compound; symmetry; experiment; method; atomic volume [A^3/atom]
actinium platinum silicide Ac₃Pt₄Si₂; C2/m, monoclinic; -; r2SCAN; 24.1
Zr2NiGa3; Cm; -; r2SCAN; 16.6
Pd₂NiGa intermetallic; Fmmm, orthorhombic; -; r2SCAN; 13.5
niobium rhodium silicide NbRh₅Si; P4/mmm, tetragonal; -; r2SCAN; 14.5
Ba2PoO; P4/nmm; -; r2SCAN+rVV10; 32.7
lithium manganese vanadium sulfide Li₃MnV₂S₆; C2/m, monoclinic; -; r2SCAN; 16.1
lanthanum aluminum silicide La₃Al₄Si₄; Immm, orthorhombic; -; r2SCAN; 21.4
CuAg8In2; C2/m; -; r2SCAN; 17.7
calcium iridium carbide Ca₃Ir₂C; C2/c, monoclinic; -; r2SCAN; 21.3
Rb2CdSiO4; C2221; volume = 16.46 Å³/atom (diffraction); r2SCAN; 16.4
La₂Mg₃Ni₂Zn intermetallic; Cm, monoclinic; -; r2SCAN; 21.2
BaPt₃Al₅ intermetallic; Cmcm, orthorhombic; -; r2SCAN; 19.3
Mg₃Pd₂In₄ intermetallic; C2/m, monoclinic; -; r2SCAN; 21.2
C₆H₄BrHgNO₂; C2/c, monoclinic; volume = 12.73 Å³/atom (293 K, diffraction); r2SCAN+rVV10; 12.2
sodium nickel rhodium oxide Na₄NiRhO₆; C2, monoclinic; -; r2SCAN+U; 10.8
yttrium chromium aluminum carbide Y₂CrAlC; P4/mmm, tetragonal; -; r2SCAN; 19.5
strontium ruthenium oxide SrRuO₄; I4₁/amd, tetragonal; -; r2SCAN; 16.6
silver bismuth antimonide Ag₄BiSb; F4̄3m, cubic; -; r2SCAN; 21.2
Ga₅Sn₄ intermetallic; I4/mmm, tetragonal; -; r2SCAN; 22.3
HfRh₅Ga₄ intermetallic; P4/mmm, tetragonal; -; r2SCAN; 14.2
Zr₂CSe; R3̄m, rhombohedral; -; r2SCAN; 16.7
Li₂NiSn(PO₄)₂; P2₁/m, monoclinic; -; r2SCAN+U; 11.9
silver osmium bromide Ag₃OsBr₈; C222, orthorhombic; -; r2SCAN+rVV10; 27.7
PdSe₄S₂Br₂; P1̄, triclinic; -; r2SCAN+rVV10; 26.3